First-principles data

CaCu2O4 (space group I41/a) by r²SCAN+U+rVV10 => heat of formation -1.49 eV per atom
hexagonal BaNd18Te21 (space group P-62m, No. 189) by r²SCAN+rVV10 => heat of formation -1.71 eV per atom
monoclinic Ge3Mo2O12 (space group P2_1/c, No. 14) by r²SCAN+rVV10 => heat of formation -1.94 eV per atom
rhombohedral Hf2In2C (space group R-3m, No. 166) by r2SCAN => heat of formation -0.62 eV per atom
rhombohedral Ta3Au2C2H2 (space group R-3m, No. 166) by r2SCAN => heat of formation -0.27 eV per atom
trigonal Nb3Mo11P7S14 (space group P321, No. 150) by r²SCAN+rVV10 => heat of formation -0.92 eV per atom
rhombohedral Sc15Hf7Al13C28 (space group R3, No. 146) by r2SCAN => heat of formation -0.67 eV per atom
gamma-FeO(OH) (space group Cmc2_1, No. 36) by r²SCAN+U => heat of formation -1.46 eV per atom [measured: formation enthalpy = -549.6 kJ/mol (at 298 K, by acid-solution calorimetry)]
CuAlI4 (space group P-42c) by HSE06 => heat of formation -0.68 eV per atom
monoclinic Ga2Mo3O12 (space group P2_1/c, No. 14) by r²SCAN+U => heat of formation -1.98 eV per atom
tetragonal LaIrPO (space group P4/nmm, No. 129) by r2SCAN => heat of formation -2.19 eV per atom
Zn4InAlAs2Se4 (space group C2) by r2SCAN => heat of formation -0.71 eV per atom
Ba5Ta4O15 (space group P-3m1) by r2SCAN => heat of formation -3.31 eV per atom
hexagonal HfAl4C4 (space group P6_3mc, No. 186) by r2SCAN => heat of formation -0.40 eV per atom
monoclinic CuMg7Hg23BS32 (space group Cm, No. 8) by HSEsol => heat of formation -0.54 eV per atom
LiMg15Al2Te18 (space group P-1) by r2SCAN => heat of formation -0.97 eV per atom
Sr3PbGa2Ta2O12 (space group R-3) by r2SCAN => heat of formation -2.82 eV per atom
LaZnSbO (space group P4/nmm) by HSE06 => heat of formation -1.88 eV per atom
tetragonal Ra5BiSc2O7 (space group P4/mmm, No. 123) by r2SCAN => heat of formation -2.83 eV per atom
HfBe2 (space group P63/mmc) by r2SCAN => heat of formation -0.20 eV per atom
Mg6AsPN2 (space group I-42m) by r²SCAN+rVV10 => heat of formation -0.92 eV per atom
tetragonal Ti2NbRh2Au2 (space group I4/mmm, No. 139) by r2SCAN => heat of formation -0.51 eV per atom
Na3Er4Pd24AuO32 (space group Im-3) by r2SCAN => heat of formation -1.21 eV per atom
CsW2O6 (space group Cmmm) by r2SCAN => heat of formation -2.32 eV per atom